Simulation summary

Formula & Space group & System & Functional & Remark & Refractive index & Birefringence & expt. \\
\hline
monazite LaPO$_{4}$ & - & geometry: r2SCAN & r²SCAN with independent particles and HSE06's gap, at long wavelengths & - & 1.74 & 0.0383 & refractive index 1.785 (monazite, at 589 nm, least principal value) \\
alpha-TeO$_{2}$ & - & - & DFT-PBEsol & of the electrons alone, at long wavelengths & 2.46 & 0.168 & refractive index 2.26 (at 633 nm), size of the birefringence 0.16 (paratellurite, single crystal, at 589 nm) \\
MgTe$_{2}$O$_{5}$ & Pbcn & - & DFT (LDA) & of the electrons alone, at long wavelengths & 2.20 & 0.220 & - \\
wolframite-type MgWO$_{4}$ & - & - & B3LYP & of the electrons alone, at long wavelengths & 1.98 & 0.192 & refractive index 2.2027 (at 633 nm, greatest principal value, prism coupler) \\
Cu$_{3}$CdTi$_{4}$O$_{12}$ & Im$\bar{3}$ & DFT+U geometry obtained with the r2SCAN functional & DFT-HSE06 & on the structure from r²SCAN+U, of the electrons alone, at long wavelengths & 2.45 & 0.000 & - \\
NaBrO3 & P213 & - & PBE+D3 & of the electrons alone, at long wavelengths & 1.68 & 0.000 & refractive index 1.6268 (cubic, single crystal, at 492 nm) \\
zabuyelite (Li$_{2}$CO$_{3}$) & - & - & HSEsol & of the electrons alone, at long wavelengths & 1.52 & 0.137 & refractive index 1.43 (monoclinic, at 589 nm, lower of two listed values) \\
trirutile ZnTa$_{2}$O$_{6}$ & - & - & BLYP & of the electrons alone, at long wavelengths & 2.35 & 0.0836 & - \\
orthorhombic TmFeO$_{3}$ & - & lattice parameters and atomic positions from r2SCAN+rVV10 & DFT-HSE06 & on the structure from r²SCAN+rVV10, of the electrons alone, at long wavelengths & 2.22 & 0.0604 & - \\
t-ZrO$_{2}$ & - & geometry: r2SCAN & r²SCAN with independent particles and HSE06's gap, at long wavelengths & - & 2.16 & 0.102 & ZrO2 (phase not stated): size of the birefringence 0.07; ZrO2 (tetragonal, P42/nmc): refractive index 2.05 (film, visible region, approximate) \\
cadmoindite (CdIn$_{2}$S$_{4}$) & - & geometry: r2SCAN & r²SCAN with independent particles and HSE06's gap, at long wavelengths & - & 2.49 & 0.000 & refractive index 2.55 \\
SmAlO$_{3}$ perovskite & - & - & HSE06+D3 & of the electrons alone, at long wavelengths & 1.99 & 0.0344 & - \\